NaC3O3N3H3Cl (P63/mmc): theory against experiment

Volume
- calculated, r²SCAN: 11.57 Å³/atom
- expt.: 11.62 Å³/atom (298 K, diffraction)